First-principles data

At the HSE06 level, HfTi3O8 (Cm) shows a calculated E<sub>g</sub>^dir of 4.642 eV. According to HSE06@PBE, MgZn5S6 (Cm) (+3% uniaxial strain along [001], other dimensions held) has a calculated E<sub>g</sub>^dir of 3.121 eV. According to HSE06@PBE, indium(II) telluride (P-6m2) has a calculated E<sub>g</sub>^dir of 0.720 eV. When InTe (I4/mcm) is measured, the band gap is 0.22 eV (polycrystal, optical absorption). According to HSEsol, TiGeSi<sub>2</sub>N<sub>4</sub>O<sub>2</sub> (P1) has a calculated E<sub>g</sub>^dir of 4.109 eV. At the MS2 level, K<sub>3</sub>Br<sub>2</sub>I (P-6m2) shows a calculated E<sub>g</sub>^dir of 4.235 eV. At the HSE06@PBE level, cubic lanthanum aluminium oxide (+3% uniaxial strain along [001]) shows a calculated E<sub>g</sub>^dir of 5.005 eV. Experiment gives unstrained LaAlO3 (perovskite, R-3c) a band gap of 5.6 eV. According to HSE03, ordered Ge<sub>0.5</sub>Si<sub>0.5</sub>O<sub>2</sub> (P321) has a calculated E<sub>g</sub>^dir of 5.636 eV. At the PBEsol level, GeSi<sub>2</sub>N<sub>4</sub> (R3m) shows a calculated E<sub>g</sub>^dir of 2.586 eV. According to GW (G0W0 from PBE), Al3PAs2 (P3m1) has a calculated E<sub>g</sub>^dir of 2.696 eV. According to PBEsol, Ba4GeBr4 (P-43m) (remark: doubtful: the gap is so narrow that the bands may be crossed or inverted) has a calculated E<sub>g</sub>^dir of 0.045 eV. According to LDA, InAlO<sub>3</sub> (R32) has a calculated E<sub>g</sub>^dir of 2.788 eV. At the GW (G0W0 from PBE) level, Na3As-type trisodium antimonide shows a calculated E<sub>g</sub>^dir of 1.040 eV. Experimentally, it has a band gap of 1.1 eV (α). According to B3PW91, SnPbSSe (Pm) (-1.5% uniaxial strain along [010]) has a calculated E<sub>g</sub>^dir of 1.775 eV. At the PBEsol level, LaLuAl<sub>2</sub>O<sub>6</sub> (R32) (+2.4% biaxial strain in the (0001) plane, other dimensions held) shows a calculated E<sub>g</sub>^dir of 4.695 eV. According to HSE06@PBE, plumbous oxide (Cmc2<sub>1</sub>) (on the lattice of SnO) has a calculated E<sub>g</sub>^dir of 2.560 eV. In experiments on unstrained PbO (P4/nmm), the smallest direct gap is 2.84 eV (300 K, optical absorption). According to GFN1-xTB (tight binding), ordered Zr<sub>0.25</sub>Ti<sub>0.75</sub>S<sub>2</sub> (C222) (-0.5% biaxial strain in the (001) plane) has a calculated E<sub>g</sub>^dir of 0.330 eV. According to HSE06+D3(BJ), ordered In<sub>0.5</sub>Al<sub>0.5</sub>Sb (P-4m2) (at 4 GPa) has a calculated E<sub>g</sub>^dir of 1.841 eV. According to HSE06@PBE, zinc metasilicate (Ibam) has a calculated E<sub>g</sub>^dir of 5.453 eV. At the PBE level, BiIn2GaO6 (R3) shows a calculated E<sub>g</sub>^dir of 2.327 eV. According to PBE0, cubic ZrO2 (Fm-3m) (at 12 GPa) has a calculated E<sub>g</sub>^dir of 6.391 eV. As measured, ZrO2 (monoclinic, P21/c) at ambient pressure has a smallest direct gap of 5.3 eV (electron energy loss spectroscopy). At the r2SCAN level, ordered PbSe<sub>0.5</sub>Te<sub>0.5</sub> (P3m1) shows a calculated E<sub>g</sub>^dir of 1.329 eV. In the lab, PbSe0.5Te0.5 (alloy, Fm-3m) shows a band gap of 0.3 eV (300 K, optical gap). According to HSEsol, InGa<sub>2</sub>ScN<sub>4</sub> (P3m1) (-0.5% uniaxial strain along [0001]) has a calculated E<sub>g</sub>^dir of 2.236 eV. According to HSE06@PBE, KLiSO4 (P63) has a calculated E<sub>g</sub>^dir of 7.176 eV. According to PBEsol, ordered Mg<sub>0.5</sub>Hg<sub>0.5</sub>Se (R3m) has a calculated E<sub>g</sub>^dir of 0.211 eV.